orthorhombic hafnium titanium oxide HfTi2O (Cmmm) was studied in SevenNet-l3i5 (machine-learned potential), where its G_H equals 68.93 GPa, its aggregate Young's modulus Y (VRH) equals 179.0 GPa, its isotropic Poisson ratio (VRH) equals 0.298, its longitudinal wave speed c_L in a polycrystal equals 5.415 km/s, its shear sound speed (polycrystalline) equals 2.903 km/s and its Debye temperature Θ_D from the average sound velocity equals 393.7 K. Within PET-OMat-S (machine-learned potential), Mg6Ga5N (R-3c) is found to have a G_H of 15.36 GPa, an aggregate Young's modulus Y (VRH) of 41.51 GPa, an elastic stiffness constant C11 of 60.89 GPa, an elastic stiffness constant C12 of 36.42 GPa, an elastic stiffness constant C13 of 39.79 GPa and an elastic stiffness constant C33 of 66.16 GPa. Within DFT (PBEsol), trigonal Mg2SiO4 (P-3m1) is found to have a G_H of 68.75 GPa, an aggregate Young's modulus Y (VRH) of 173.0 GPa, an elastic stiffness constant C11 of 176.1 GPa, an elastic stiffness constant C12 of 78.39 GPa, an elastic stiffness constant C13 of 64.28 GPa and an elastic stiffness constant C33 of 340.5 GPa. When Mg2SiO4 (Pnma) is measured, the Young's modulus is 198 GPa (296 K, from the bulk modulus and Poisson's ratio measured by Chung). When Mg2SiO4 (wadsleyite (β)) is measured, the shear modulus is 114 GPa (single crystal, 298 K, isotropic aggregate value). TaVCrCo (I4/mmm) was studied in PET-OMat-S (machine-learned potential), where its G_H equals 65.37 GPa, its aggregate Young's modulus Y (VRH) equals 177.2 GPa, its ω_max(Γ) of the simulation cell equals 297.0 cm^-1, its mixing energy relative to Ta2CrCo and V2CrCo in the P4/mmm structure equals 34.56 meV/atom, its isotropic Poisson ratio (VRH) equals 0.356 and its longitudinal wave speed c_L in a polycrystal equals 5.250 km/s. W2NiIr3Co2 (Pm) was studied in r2SCAN meta-GGA, where its G_H equals 151.9 GPa, its aggregate Young's modulus Y (VRH) equals 395.7 GPa, its ω_max(Γ) of the simulation cell equals 252.6 cm^-1, its isotropic Poisson ratio (VRH) equals 0.303, its longitudinal wave speed c_L in a polycrystal equals 5.499 km/s and its shear sound speed (polycrystalline) equals 2.924 km/s. monoclinic titanium palladium nickel silicide Ti5Pd2NiSi8 (Pm) was studied in PET-OMat-S (machine-learned potential), where its G_H equals 60.53 GPa, its aggregate Young's modulus Y (VRH) equals 159.2 GPa and its isotropic Poisson ratio (VRH) equals 0.315. monoclinic Cs2CaZn2Se2S2 (C2/m) was studied in r2SCAN meta-GGA, where its G_H equals 18.15 GPa, its aggregate Young's modulus Y (VRH) equals 44.87 GPa, its mixing energy relative to Cs2CaZn2S4 and Cs2CaZn2Se4 in the C2/m structure equals 12.15 meV/atom, its isotropic Poisson ratio (VRH) equals 0.236, its longitudinal wave speed c_L in a polycrystal equals 3.492 km/s and its shear sound speed (polycrystalline) equals 2.053 km/s. Within PET-OMat-S (machine-learned potential), trigonal tantalum tungsten molybdenum phosphide TaWMo2P4 (P3m1) is found to have a G_H of 138.3 GPa, an aggregate Young's modulus Y (VRH) of 340.6 GPa, an elastic stiffness constant C11 of 325.7 GPa, an elastic stiffness constant C12 of 113.6 GPa, an elastic stiffness constant C13 of 143.8 GPa and an elastic stiffness constant C33 of 497.3 GPa. monoclinic CaCu3Si2Ge2O12 (C2/m) was studied in MACE-MPA-0 (machine-learned potential), where its G_H equals 127.9 GPa, its aggregate Young's modulus Y (VRH) equals 320.4 GPa, its ω_max(Γ) of the simulation cell equals 665.4 cm^-1, its mixing energy relative to CaCu3Ge4O12 and CaCu3Si4O12 in the Im-3 structure equals 4.061 meV/atom, its isotropic Poisson ratio (VRH) equals 0.253 and its longitudinal wave speed c_L in a polycrystal equals 8.327 km/s. K3YCl6 (R-3) was studied in PET-MAD-S 1.6+D3(BJ) (machine-learned potential), where its G_H equals 5.49 GPa, its aggregate Young's modulus Y (VRH) equals 14.88 GPa, its elastic stiffness constant C11 equals 32.09 GPa, its elastic stiffness constant C12 equals 17.02 GPa, its elastic stiffness constant C13 equals 11.82 GPa and its elastic stiffness constant C33 equals 18.30 GPa. monoclinic ordered Ta0.75Nb0.25NO (C2) was studied in SevenNet-l3i5 (machine-learned potential), where its G_H equals 50.91 GPa, its aggregate Young's modulus Y (VRH) equals 141.1 GPa, its ω_max(Γ) of the simulation cell equals 850.2 cm^-1, its mixing energy relative to TaNO and NbNO in the I41md structure equals 0.039 meV/atom, its isotropic Poisson ratio (VRH) equals 0.385 and its longitudinal wave speed c_L in a polycrystal equals 5.915 km/s. rhombohedral potassium iron oxide KFeO3 (R-3m) was studied in PET-OMat-S (machine-learned potential), where its G_H equals 24.40 GPa, its aggregate Young's modulus Y (VRH) equals 61.62 GPa, its elastic stiffness constant C11 equals 99.83 GPa, its elastic stiffness constant C12 equals 27.97 GPa, its elastic stiffness constant C13 equals 22.37 GPa and its elastic stiffness constant C33 equals 58.82 GPa. orthorhombic intermetallic LaRh2Zn5 (Immm) was studied in PET-MAD-S 1.6 (machine-learned potential), where its G_H equals 26.62 GPa, its aggregate Young's modulus Y (VRH) equals 71.96 GPa, its isotropic Poisson ratio (VRH) equals 0.352, its longitudinal wave speed c_L in a polycrystal equals 3.830 km/s, its shear sound speed (polycrystalline) equals 1.831 km/s and its Debye temperature Θ_D from the average sound velocity equals 235.9 K. Na3Ba3As2Bi (P-62m) was studied in PET-OMat-S (machine-learned potential), where its G_H equals 19.42 GPa, its aggregate Young's modulus Y (VRH) equals 47.17 GPa, its elastic stiffness constant C11 equals 47.89 GPa, its elastic stiffness constant C12 equals 13.49 GPa, its elastic stiffness constant C13 equals 16.69 GPa and its elastic stiffness constant C33 equals 60.53 GPa. monoclinic intermetallic La2IrRhAu (Pm) was studied in MACE-MPA-0 (machine-learned potential), where its G_H equals 24.61 GPa, its aggregate Young's modulus Y (VRH) equals 67.26 GPa, its mixing energy relative to La2Rh2Au and La2Ir2Au in the Cmmm structure equals 1.534 meV/atom, its isotropic Poisson ratio (VRH) equals 0.367, its longitudinal wave speed c_L in a polycrystal equals 3.290 km/s and its shear sound speed (polycrystalline) equals 1.509 km/s. Within PET-OMAD-S (machine-learned potential), Au4Ag7Sb (C2/m) is found to have a G_H of 29.30 GPa, an aggregate Young's modulus Y (VRH) of 81.17 GPa, an isotropic Poisson ratio (VRH) of 0.385, a longitudinal wave speed c_L in a polycrystal of 3.441 km/s, a shear sound speed (polycrystalline) of 1.487 km/s and a Debye temperature Θ_D from the average sound velocity of 193.1 K.